DFT results

At the PET-OMat-S (machine-learned potential) level, TlInS2 (I4/mcm) shows a V/N of 27.1 Å3/atom. Measurements on TlInS2 (P63/mmc) find a volume of 23.43 Å³/atom (diffraction).

According to LDA, pyrite-type PdSb$_2$ (on the lattice of AuSb2) has a DOS within ~0.4 eV of E$_F$ of 0.424 states/eV per atom.

At the PET-OMat-S (machine-learned potential) level, Mo (Im-3m) shows a V/N of 15.8 Å3/atom. When it is measured, the volume is 15.59 Å³/atom (diffraction).

At the PW91 level, InN$_2$Sc (No. 166) shows a hole effective mass (harmonic mean over directions) of 0.415 m_0.

According to PET-OMAD-S (machine-learned potential), Au$_2$InPd (No. 156) has an elastic stiffness constant C$_{44}$ of 48.44 GPa, a Hill-averaged Poisson ratio of 0.407, a polycrystalline P-wave velocity of 3.299 km s⁻¹, a v$_t$ (polycrystal) of 1.303 km s⁻¹ and a θ$_D$ from elastic constants of 169.2 K.

At the PBEsol level, LaRu$_4$Si$_4$Y (No. 65) shows a heat of formation of -0.91 eV per atom.

At the WC level, beta-Li$_3$N (No. 194) (-3% uniaxial strain along [1-100]) shows an elastic strain energy of 3.105 meV atom⁻¹ and a σ$_{uniaxial}$ (tensile > 0) of -4.014 GPa.

At the PBEsol level, macedonite (O$_3$PbTi) (-1% biaxial strain in the (001) plane) shows a cell length a of 3.823 angstrom, a D$_{calc}$ of 7.811 g/cc, an average nearest-neighbor distance ⟨d$_{NN}$⟩ of 1.982 angstrom, a shortest Pb–X distance (X in the first shell) of 2.479 angstrom, a longest Pb bond length in the first coordination shell of 2.778 angstrom and a lattice strain perpendicular to the (001) planes of 3.540 %. Measurements on unstrained O3PbTi (P4mm) find a density of 7.9 g/cm³ (single crystal). Measurements on unstrained O3PbTi (tetragonal, P4mm) find a = 3.897, c = 4.144 Å.

According to HSE06, PtS (No. 131) has a theoretical bandgap of 1.66 eV. Experimentally, PtS (P42/mmc) has a band gap of 0.64 eV (thermal gap).

At the PBEsol level, rocksalt FNa shows a cell length a of 4.646 angstrom, a D$_{calc}$ of 2.782 g/cc, an average nearest-neighbor distance ⟨d$_{NN}$⟩ of 2.323 angstrom, a shortest Na–X distance (X in the first shell) of 2.323 angstrom and a longest Na bond length in the first coordination shell of 2.323 angstrom. In experiments on it, a = 4.62 Å (298 K) and the density is 2.79 g/cm³ (cubic, single crystal, 298 K).

At the MACE-MPA-0 (machine-learned potential) level, Cd$_4$Sr (No. 139) shows an elastic stiffness constant C$_{44}$ of 14.64 GPa and a Hill-averaged Poisson ratio of 0.372.

At the SCAN level, antifluorite Mg$_2$Sn (on the lattice of Mg2Pb) shows a DOS within ~0.2 eV of E$_F$ of 0.061 states/eV per atom.